{"compound": "TiMoTe4", "space_group": "#123", "method": "DFT-PBEsol", "net magnetic moment [μB/atom]": 0.39}
{"compound": "Ni4Si3Ge", "space_group": "Pm", "system": "+3% uniaxial strain along [100]", "method": "DFT-PBE", "volume [Å³/atom]": 12.7}
{"compound": "ordered In0.5Al0.5P0.5As0.5", "space_group": "#25", "method": "DFT-PBE", "lowest optical phonon at the zone centre (negative if imaginary) [cm⁻¹]": 80.20}
{"compound": "ZnNi4Li3O8", "space_group": "#166", "method": "DFT-r2SCAN", "largest spin moment on one atom [μB]": 1.300}
{"compound": "WMoS4", "system": "sheet", "method": "PBE+U", "remark": "without LO-TO splitting", "highest zone-center phonon frequency [cm-1]": 446}
{"compound": "Cd2AsCl", "space_group": "#156", "system": "(0001)-plane biaxial strain: -2.4%", "method": "CHGNet 0.3.0 (machine-learned potential)", "volume [Å³/atom]": 31.0}
{"compound": "μ-Fe7Nb6", "system": "+2% biaxial strain parallel to (0001), zero out-of-plane strain", "method": "MEAM (force field)", "energy relative to the unstrained cell [meV/atom]": 13.94, "mean in-plane stress, positive in tension [GPa]": 7.340}
{"compound": "cubic RuSrO3", "method": "DFT-PBEsol", "remark": "not the ground state", "density of states within about 0.2 eV of the Fermi level [states/eV per atom]": 0.557, "spin polarisation near the Fermi level [%]": 6.96, "largest spin moment on one atom [μB]": 1.067, "experimental value": "RuSrO3 (Pnma): ordered moment = 1.4 μB (for Ru, neutron powder diffraction)"}
{"compound": "NbHfLaKO6", "space_group": "#216", "system": "2.5 GPa", "method": "DFT-PBE", "density of states within about 0.2 eV of the Fermi level [states/eV per atom]": 0.253}
{"compound": "t-Se", "method": "r²SCAN+D3(BJ)", "mean electron effective mass [m_e]": 0.22}
{"compound": "wurtzite BAs", "space_group": "P63mc", "system": "-2.4% biaxial strain in the (0001) plane", "method": "DFT-PBEsol", "remark": "without LO-TO splitting", "highest zone-center phonon frequency [cm-1]": 729, "experimental value": "unstrained BAs (zinc blende, F-43m): highest zone-centre phonon = 698 cm⁻¹ (single crystal, 294 K, Raman spectroscopy)"}
{"compound": "Ba2HfPbO6", "space_group": "P4/mmm", "method": "DFT-PBE", "elastic constant C33 [GPa]": 239.1, "elastic constant C44 [GPa]": 70.76}
{"compound": "SiC", "space_group": "#187", "method": "PET-MAD-S 1.6 (machine-learned potential)", "energy relative to the wurtzite structure [meV/atom]": 1402}
{"compound": "Ru5Pt3", "space_group": "P-6m2", "system": "-2% biaxial strain in the (0001) plane", "method": "DFT-r2SCAN", "lattice constant a [Å]": 2.671, "lattice constant c [Å]": 18.02, "density [g/cm³]": 16.27, "mean distance to the nearest neighbour [Å]": 2.633, "shortest distance from Ru to its first shell of neighbours [Å]": 2.598, "longest distance from Ru to its first shell of neighbours [Å]": 2.764}
{"compound": "ordered Sn0.5Ge0.5", "space_group": "#119", "method": "PBEsol+SOC", "density of states within about 0.2 eV of the Fermi level [states/eV per atom]": 0.426, "mean Fermi velocity [10⁵ m/s]": 12.53}
{"compound": "ZnHg2Be", "space_group": "#4", "method": "DFT-PBEsol", "density of states within about 0.2 eV of the Fermi level [states/eV per atom]": 0.277}
{"compound": "Sc2Ge2Te5", "space_group": "P-3m1", "system": "-1.2% uniaxial strain along [11-20]", "method": "rev-vdW-DF2", "volume [Å³/atom]": 28.4}
{"compound": "Au2Li7N3", "space_group": "#166", "method": "PBE+D3", "remark": "doubtful: the gap is so narrow that the bands may be inverted", "mean electron effective mass [m_e]": 0.16}
{"compound": "HfTiN", "space_group": "Cmmm", "system": "-3% biaxial strain in the (010) plane", "method": "WC", "density of states within about 0.2 eV of the Fermi level [states/eV per atom]": 0.486}
{"compound": "NbLiO2", "space_group": "#194", "system": "(11-20)-plane biaxial strain: -1%", "method": "LDA (VWN)", "calculated smallest direct gap [eV]": 1.554}
{"compound": "Zr2S3Se", "system": "sheet, +0.8% biaxial strain in its plane", "method": "LDA+SOC", "remark": "doubtful", "mean electron effective mass [m_e]": 2.54}
{"compound": "ZrSi3O8", "space_group": "#6", "method": "DFT-PBE", "calculated band gap [eV]": 4.01}
{"compound": "WTiO5", "space_group": "#107", "method": "DFT-PBE", "density [g/cm³]": 4.184, "mean distance to the nearest neighbour [Å]": 1.856, "lattice constant a [Å]": 5.163, "lattice constant c [Å]": 9.281, "mean distance from the Ti site to its 5 nearest neighbours [Å]": 1.897}
{"compound": "AlB7N8", "space_group": "#42", "method": "DFT-HSE06", "calculated band gap [eV]": 5.03}
{"compound": "HfGeO4", "space_group": "P-421m", "method": "MACE-MPA-0 (machine-learned potential)", "elastic constant C44 [GPa]": 103.4, "Poisson's ratio (Hill average)": 0.273, "longitudinal speed of sound in a polycrystal [km/s]": 6.388, "transverse speed of sound in a polycrystal [km/s]": 3.567, "elastic Debye temperature [K]": 529.7}
{"compound": "orthorhombic tridymite (SiO2)", "space_group": "C2221", "method": "DFT-PBEsol", "volume [Å³/atom]": 15.4, "experimental value": "volume = 15.08 Å³/atom (diffraction)"}
{"compound": "TaRuBa2O6", "space_group": "#225", "method": "DFT-PBEsol", "formation energy [eV/atom]": -2.57}
{"compound": "ordered Ge0.8125Si0.1875", "space_group": "#8", "system": "uniaxially strained by -1.5% along [010]", "method": "DFT-PBE", "lattice constant a [Å]": 26.51, "lattice constant b [Å]": 3.980, "lattice constant c [Å]": 7.007, "density [g/cm³]": 4.640, "mean distance to the nearest neighbour [Å]": 2.451, "shortest distance from Si to its first shell of neighbours [Å]": 2.431}
{"compound": "Ge3As4", "space_group": "#220", "method": "SevenNet-l3i5 (machine-learned potential)", "formation energy [eV/atom]": 0.14}
{"compound": "Mn2GeO2", "system": "nanosheet", "method": "DFT-PBEsol", "calculated band gap [eV]": 0.00}
{"compound": "VSrRbO3", "space_group": "#64", "method": "PBE+U", "lattice constant a [Å]": 5.895, "lattice constant b [Å]": 11.54, "lattice constant c [Å]": 12.62}
{"compound": "PbSnSi2Ge4", "space_group": "#42", "system": "(001)-plane biaxial strain: -1.5%", "method": "DFT (LDA)", "volume [Å³/atom]": 23.8}